Computed values

Within DFT (LDA), NaBe2Zn2P3 (R3m) (R3m order with 50% unlike pairs) is found to have a computed VBM–CBM gap of 0.2 eV.

hexagonal molybdenum trioxide (P6$_{3}$) was studied in DFT-HSE06, where its computed VBM–CBM gap equals 3.5 eV. As measured, MoO3 (Pnma) has a band gap of 2.8 eV (powder, diffuse reflectance).

tetragonal ZnRhSi$_{2}$ (P4/nmm) (uniaxial strain ε = +3% along [010]) was studied in mBEEF, where its computed VBM–CBM gap equals 0.0 eV.

Within DFT-HSE06, tetragonal Sr$_{2}$RhPtSi$_{2}$ (P$\bar{4}$m2) is found to have a computed VBM–CBM gap of 0.0 eV.